First-principles data

With PET-OMat-S (machine-learned potential), we obtain for Sn3GeSi2N8 (Pm) (+0.75% uniaxial strain along [010]) an average volume per atom of 13.9 Å^3/atom.

With PBE+U, we obtain for NaLiNiF4 (#91) an a-axis length of 6.254 Å and a unit cell dimension c of 8.784 Å.

With SevenNet-0 (machine-learned potential), we obtain for CoAgCu6 (#123) an enthalpy of formation of 0.12 eV atom⁻¹.

Calculations on Al2NP (#115) (at the lattice parameters of Ga2NP) with PBEsol (remark: doubtful) yield a N(E) within ~0.2 eV of EF of 0.092 states/eV per atom.

With r2SCAN, we obtain for Ta2WPtSe8 (P3m1) (remark: doubtful: it includes the strain energy of another functional's geometry) an enthalpy of formation of -0.56 eV atom⁻¹.

With PBE, we obtain for LuYAl2O6 (R32) (+2% biaxial strain in the (0001) plane) (remark: doubtful) an energy difference ΔE with respect to the unstrained lattice of 11.59 meV per atom.

With r2SCAN, we obtain for GeC2O6 (#21) (remark: doubtful) a directional harmonic mean hole mass ⟨1/mh*⟩⁻¹ of 2.411 m_e.

With PBE, we obtain for ordered PbSe0.5Te0.5 (#6) ((010)-plane biaxial strain: -1.5%) an electron effective mass of 0.18 m_e.

Calculations on Cd3MnAs2I2 (#156) (uniaxially strained by +2% along [1-100]) with HSE06 yield a magnetization M of 0.62 μB per atom.

Calculations on shandite Ni3Sn2S2 with LDA yield a theoretical bandgap energy of 0.00 eV. In the lab, it shows a band gap of 0 eV (metallic, no gap).

With vdW-DF-cx, we obtain for ordered W0.25Mo0.75S2 (#8) (uniaxially strained by +2% along [010]) an average volume per atom of 17.7 Å^3/atom.

Calculations on ordered Hf0.25Zr0.75O2 (#115) with SevenNet-0 (machine-learned potential) yield an average volume per atom of 11.6 Å^3/atom.

With r2SCAN, we obtain for 4H-Ag (P63/mmc) a volumetric mass density of 10.33 g/cm^3, a mean nearest-neighbour (NN) spacing of 2.905 Å, an a-axis length of 2.907 Å, a unit cell dimension c of 9.483 Å and a minimum nearest-neighbour distance for Ag of 2.905 Å. Experimentally, it has a = 2.886, c = 10 Å (diffraction). Experimentally, Ag (cubic close-packed, Fm-3m) has a density of 10.5 g/cm³.

Calculations on Zn3As2 (P42/nmc) (on the lattice of Zn3P2) with r2SCAN yield a mean nearest-neighbour (NN) spacing of 2.383 Å and a d_avg (As site to first-shell neighbours) of 2.430 Å.

Calculations on CaZn5O6 (Cm) with PBE yield a mean bond length between the Ca site and its 4 nearest neighbours of 2.200 Å.

With PBE, we obtain for NbAl (#187) a volumetric mass density of 5.739 g/cm^3, a mean nearest-neighbour (NN) spacing of 2.873 Å, an a-axis length of 2.940 Å, a unit cell dimension c of 4.635 Å and a mean bond length between the Nb site and its 12 nearest neighbours of 2.906 Å.